Simulation summary

| formula | space group | system | experimental value | theory | remark | result |
|---|---|---|---|---|---|---|
| CsAuNH3 | #15 | Hg replacing Au (Hg_Au), 1 of 8 replaced | - | DFT-HSE06 | doubtful | theoretical largest energy gap near the Fermi level 0.529 eV; total spin moment ms of the cell 0.499 μB; largest local magnetic moment (spin contribution) 0.029 μB |
| RhGeTe | Pbca | P substituting for Te, 1 in 8 | - | DFT-HSE06 | - | theoretical largest energy gap near the Fermi level 0.524 eV; theoretical E_LUMO − E_HOMO 0.000 eV |
| Mg2SeI2 | - | sheet | - | DFT-r2SCAN | - | theoretical largest energy gap near the Fermi level 3.261 eV; theoretical E_LUMO − E_HOMO 3.261 eV |
| distrontium stannate | #64 | vanadium replacing Sn, 1 of 4 replaced | undoped Sr2SnO4 (Cmce): optical gap = 4.6 eV (roughly, at an unstated temperature, by optical absorption) | DFT-r2SCAN | doubtful | theoretical largest energy gap near the Fermi level 1.715 eV |